With HSE06, we obtain for Bi replacing As (next to 6 Zr) in Zr₃HfSb₂As₂ (space group P3m1) (on 1 of 8 sublattice sites) an energy of substitution of 2.54 eV.
With DD-RSH-CAM, we obtain for Be substituting for Sn in α-PbO2-type SnO2 (space group Pbcn) (1 in 8) (remark: doubtful) a theoretical largest energy gap near the Fermi level of 3.675 eV. When SnO2 (Pbcn) is measured, the band gap is 3.74 eV (film, optical transmission).
Calculations on Cu₂I₄BrCl (space group Pm) with HSE06 (remark: doubtful: it includes the strain energy of another functional's geometry) yield an enthalpy of mixing ΔH_mix from the P21/m end members CuI₂Br and CuI₂Cl of 2.050 meV per atom.
With HSE06, we obtain for FeRu2B3 (space group R32) a V/N of 9.3 Å^3/atom.
With r2SCAN, we obtain for a neutral Au interstitial in AgAu₂ (space group I4₁/amd) (supercell size: 24 atoms) a max. displacement of host atoms of 1.092 Å.
With r2SCAN, we obtain for the (010) surface of La6GeTe5 (space group C2/m) (20.2 Å film) a DOS within ~0.2 eV of E_F of 0.559 states/eV per atom.
Calculations on the ZrYAs(100) surface (space group P4/nmm) (6.1 Å thick) with MS0 yield a DOS within ~0.2 eV of E_F of 0.989 states/eV per atom.
With LDA, we obtain for Ti₂S₃ (space group P3̄1c) a DOS within ~0.4 eV of E_F of 0.661 states/eV per atom.